Within PBE, AgAlMn2O6 in P4/mmm is found to have a total magnetic moment per atom of 0.60 μ_B/atom.

In the lab, BiFeO3 (perovskite) shows a saturation moment per atom of 0.01 μB (in a saturating field, 5 K, weak ferromagnetism of canted antiferromagnet, epitaxial film, SQUID magnetometry). rhombohedral BiFeO3 (under biaxial strain of +0.5% in the (0001) plane) was studied in PBE, where its total magnetic moment per atom equals 0.00 μ_B/atom.

Within PBEsol, YBi2FeO6 in R3 is found to have a total magnetic moment per atom of 0.50 μ_B/atom.

Within PBE, Mg10PdNi3 in P63/mmc is found to have a total magnetic moment per atom of 0.00 μ_B/atom.

As measured, Cu2MnSnS4 (I-42m) has a saturation moment per atom of 0.5875 μB (in a saturating field, 1.4 K, vibrating-sample magnetometry). Within PBEsol, stannite Cu2MnSnS4 in I-42m is found to have a total magnetic moment per atom of 0.61 μ_B/atom.

RuCo6 in Cmcm was studied in r²SCAN, where its total magnetic moment per atom equals 1.73 μ_B/atom.

Ca3FeF8 in Cmcm was studied in PBE+U, where its total magnetic moment per atom equals 0.33 μ_B/atom.

Within r²SCAN, Li4BiCr3O8 in R-3m is found to have a total magnetic moment per atom of 0.56 μ_B/atom.

Within WC, CoPtFe2 in P2/m is found to have a total magnetic moment per atom of 1.85 μ_B/atom.

As measured, unstrained FeCl2 (R-3m) has a saturation moment per atom of 1.467 μB (single crystal, in a saturating field, 4.2 K, saturation magnetisation above the metamagnetic transition). 1T-FeCl2 (under biaxial strain of -3% in the (0001) plane) was studied in LDA, where its total magnetic moment per atom equals 1.33 μ_B/atom.

Within r²SCAN, HoSb in Fm-3m is found to have a total magnetic moment per atom of 1.98 μ_B/atom.

Mn2AuNiSb2 in P-62m was studied in PBEsol, where its total magnetic moment per atom equals 1.33 μ_B/atom.

Within r²SCAN, RbCr8O16 in P-1 is found to have a total magnetic moment per atom of 0.68 μ_B/atom.

Ca3Ir2CrO9 in Cmcm was studied in PBE+U, where its total magnetic moment per atom equals 0.18 μ_B/atom.

Within RPBE, BaSrFeBiO6 in F-43m (remark: not the ground state) is found to have a total magnetic moment per atom of 0.30 μ_B/atom.

Within PBEsol, RbCuMnS2 in I-4m2 is found to have a total magnetic moment per atom of 0.00 μ_B/atom.

Within PBEsol, Fe7Co in Pmmm (remark: doubtful) is found to have a total magnetic moment per atom of 0.38 μ_B/atom.

Within PBEsol, α-Sr2VO4 (under biaxial strain of -1.5% in the (110) plane) is found to have a total magnetic moment per atom of 0.12 μ_B/atom.

Within TPSS, TiReFeIr in P4mm is found to have a total magnetic moment per atom of 0.39 μ_B/atom.

Within PBE+U, LiCrP2O7 in P21 is found to have a total magnetic moment per atom of 0.27 μ_B/atom.

Within optB88-vdW, CrFeBi2 in P-3m1 (at the lattice parameters of CrFeSb2) is found to have a total magnetic moment per atom of 0.68 μ_B/atom.

In experiments on Ni (Fm-3m), the saturation moment per atom is 0.6 μB (fcc). Ni in Fm-3m was studied in PBE, where its total magnetic moment per atom equals 0.64 μ_B/atom.

Within PBEsol, FeCoSn2 in P6/mmm is found to have a total magnetic moment per atom of 0.44 μ_B/atom.

Within LDA, FeWN2 in P-6m2 is found to have a total magnetic moment per atom of 0.00 μ_B/atom.